DFT results

| crystal | space group | case | method | remark | result | experimental value |
|---|---|---|---|---|---|---|
| monoclinic ordered MnSi$_{0.5}$Ge$_{0.5}$ | P2$_{1}$ | - | SevenNet-l3i5 (machine-learned potential) | - | isotropic shear modulus μ (Hill approximation) 64.68 GPa; VRH-averaged elastic modulus E 170.2 GPa | - |
| Ni2AuIn2 | P3m1 | (11-20) surface, 6.4 Å film | PBE | - | DOS within ~0.2 eV of E$_{F}$ 0.598 states/eV per atom | - |
| rhombohedral PbSnGe$_{2}$ | R3m | - | LDA | - | V/N 28.3 Å³/atom | - |
| TiSnPtSe6 | P3m1 | Cl substituting for Se (site 1 of 6), 1 in 24 | PBE+D3(BJ) | - | DOS within ~0.4 eV of E$_{F}$ 0.308 states/eV per atom | - |
| monoclinic YCN(010) surface | C2/m | film 3.7 angstroms in thickness | PBEsol | - | vacuum work function 4.28 eV | - |
| cubic ordered KI$_{0.75}$Cl$_{0.25}$ | Pm$\bar{3}$m | - | PBEsol | - | V/N 40.6 Å³/atom | - |
| Hf2S3Se | P3m1 | neutral Se vacancy, 24-atom cell | PBE+D3(BJ) | doubtful: the moment doesn't fit the electron count, so bands are partly filled on this k-mesh | net spin magnetisation per cell 1.134 Bohr magnetons; maximum spin magnetic moment on a single atom 0.125 Bohr magnetons | - |
| Ti5S8 | C2/m | - | vdW-DF-C09 | - | DOS within ~0.4 eV of E$_{F}$ 0.519 states/eV per atom | - |
| tetragonal PbCsBr$_{2}$Cl | P4/mmm | - | PBE | - | transverse wave speed c$_{T}$ in a polycrystalline solid 1.401 km/s; θ$_{D}$^el 134.7 K | - |
| rhombohedral InAgTe$_{2}$ | R3m | - | PBE | - | DOS within ~0.4 eV of E$_{F}$ 0.221 states/eV per atom | - |
| wurtzite CdSe(10$\bar{1}$0) surface | - | film 3.8 angstroms in thickness | LDA | - | ionisation energy 5.85 eV | CdSe (P63mc): ionisation energy 6.62 eV (photoemission) |
| monoclinic AlGa$_{3}$N$_{2}$P$_{2}$(010) surface | Cm | film 8.8 angstroms in thickness | r2SCAN | - | ionisation energy 5.55 eV | - |
| trigonal Zn$_{2}$MgO$_{3}$(11$\bar{2}$0) surface | P3m1 | film 8.0 angstroms in thickness | LDA | - | E$_{vac}$ − E$_{CBM}$ 4.18 eV | - |
| hcp Ag(0001) surface | - | film 11.7 angstroms in thickness | EAM (force field) | - | γ$_{surf}$ 0.85 J m-2 | Ag (Fm-3m): mean surface energy 1.1 J/m² (solid-vapour, at the melting point) |
| cubic Ir4ScSm | F-43m, No. 216 | - | PBEsol | - | enthalpy of formation -0.64 eV/atom | - |
| hexagonal YSeH | P$\bar{6}$m2 | - | r2SCAN | - | cell length a 3.839 Å; unit-cell parameter c 3.918 Å | a = 3.833 Å |